Computed values

Measurements on ZnO (P63mc) find a bulk modulus of 136 GPa (wurtzite (B4), powder, 300 K, high-pressure XRD). LDA predicts that zincite (ZnO) has a K0 of 158 GPa.
PET-OMAD-S (machine-learned potential) predicts that SbBN2 [R3m] (-0.8% biaxial strain in the (0001) plane) has an elastic strain energy of 2.327 meV per atom and an average in-plane stress (σxx + σyy)/2 (tensile > 0) of -4.427 GPa.
r2SCAN+D3(BJ) predicts that GeSSe [P3m1] has an E_form of -0.26 eV/atom.
PET-OMat-S (machine-learned potential) gives Si3CGe2 [P3m1] a K0 of 89 GPa.